Calculated properties

When GaScN2 [Cm, no. 8] (-2.25% biaxial strain in the (001) plane) is calculated with LDA, the computed smallest direct gap is 2.005 eV.

When cubic double perovskite InAgCs2Br6 is calculated with PBE0, the computed smallest direct gap is 1.884 eV. Experimentally, it has an optical gap of 2.36 eV (powder, diffuse reflectance).

We ran GW (G0W0 from PBE) on GaY3N4 [P3m1, no. 156] (at 4 GPa) and found that its computed smallest direct gap is 1.720 eV.

When MoW3O12 [P4/mmm, no. 123] (-3% uniaxial strain along [001]) is calculated with HSE06@PBE, the computed smallest direct gap is 1.790 eV.

We ran vdW-DF-cx on ScLaK2Te4 [C2/m, no. 12] and found that its computed smallest direct gap is 1.216 eV.

When cubic TiCaO3 is calculated with PBEsol0, the computed smallest direct gap is 4.498 eV. Measurements on TiCaO3 (orthorhombic perovskite, Pnma) find a smallest direct gap of 3.5 eV (Gamma-Gamma, approximate).

When TiSiO4 [F-43m, no. 216] is calculated with MS2, the computed smallest direct gap is 4.700 eV.

We ran HSE06 on AgAu2N [P4/mmm] and found that its computed smallest direct gap is 1.102 eV.

We ran LDA on CuH2AsO4 [Pna21] and found that its computed smallest direct gap is 0.321 eV.

When an atomically thin sheet of MoTe2 is calculated with HSE06, the computed smallest direct gap is 1.809 eV.

When CdI2-type SnSe2 (+3% shear strain between [1-100] and [11-20]) is calculated with PBE+D3, the computed smallest direct gap is 0.705 eV. In the lab, unstrained SnSe2 (P-3m1) shows a smallest direct gap of 1.62 eV (optical measurement).

We ran HSE06 on matlockite-type SrFBr [P4/nmm, no. 129] (-3% uniaxial strain along [110]) and found that its computed smallest direct gap is 6.315 eV.

When Cd6S3Se2Te [Cm, no. 8] (-1.5% uniaxial strain along [001]) is calculated with r2SCAN, the computed smallest direct gap is 1.034 eV.

We ran RPBE on Ta2O5 [Cmmm, no. 65] (+3% uniaxial strain along [001]) and found that its computed smallest direct gap is 2.443 eV. In the lab, unstrained Ta2O5 (Amm2) shows a band gap of 4.0 eV (powder, diffuse reflectance).

When an atomically thin sheet of GeI2 is calculated with HSE06@PBE, the computed smallest direct gap is 3.225 eV.

When AlIn2Sb3 [C2221, no. 20] (on the lattice of Ga2AlSb3) is calculated with HSE06@PBE, the computed smallest direct gap is 1.535 eV.

When Zn2MgCdTe4 [Pmm2, no. 25] (+1.5% uniaxial strain along [010]) is calculated with GLLB-SC, the computed smallest direct gap is 1.877 eV.

We ran GW (G0W0 from PBE) on rock-salt NaCl (at 2 GPa) and found that its computed smallest direct gap is 8.406 eV. In the lab, NaCl (NaCl structure, Fm-3m) at ambient pressure shows a band gap of 8.61 eV.

We ran PBE+D3(BJ) on β-Mg3As2 [P-3m1] (-1% biaxial strain in the (10-10) plane) and found that its computed smallest direct gap is 0.850 eV. In experiments on unstrained Mg3As2 (cubic, Ia-3), the band gap is 2.6 eV.

When an atomically thin sheet of Bi5SbS9 (+1% biaxial strain in its plane) is calculated with PBEsol, the computed smallest direct gap is 0.951 eV.

When LiF [Fm-3m, no. 225] is calculated with RPBE+D3, the computed smallest direct gap is 9.044 eV. Measurements on LiF (Fm-3m) find a band gap of 13.6 eV (direct, at zone centre).

We ran HSE06@PBE on ZnTe [P63mc, no. 186] and found that its computed smallest direct gap is 1.912 eV. In the lab, ZnTe (zincblende, F-43m) shows a band gap of 2.28 eV (300 K).

We ran HSE06@PBE on Zn3CdS2SeTe [Cm] (+1% biaxial strain in the (001) plane) and found that its computed smallest direct gap is 1.265 eV.

When Zn3SiO5 [P4/nmm, no. 129] (+0.5% biaxial strain in the (001) plane) is calculated with LDA, the computed smallest direct gap is 1.796 eV.

When PbScSbBr2 [P-6m2, no. 187] is calculated with GW (G0W0 from PBE), the computed smallest direct gap is 1.393 eV.

When Y2InGaO6 [P-6m2] (+1% uniaxial strain along [1-100]) is calculated with HSE06@PBE, the computed smallest direct gap is 4.207 eV.

We ran PBE on K2CuBiBr6 [Fm-3m] (at 1 GPa) and found that its computed smallest direct gap is 1.557 eV.

We ran HSE06 on wurtzite BP [P63mc, no. 186] and found that its computed smallest direct gap is 3.635 eV. As measured, BP (F-43m) has a smallest direct gap of 4.25 eV (film, photo- and electroreflectance).

When GaAl4N5 [R3m] is calculated with HSE06, the computed smallest direct gap is 4.495 eV.

When SnGeSeTe [Pmn21, no. 31] is calculated with HSE06@PBE, the computed smallest direct gap is 0.936 eV.

When HfZrO4 [Pmn21] is calculated with HSE06@PBE, the computed smallest direct gap is 5.725 eV.

When BAlAsSb [P3m1, no. 156] is calculated with PBE+D4, the computed smallest direct gap is 1.012 eV.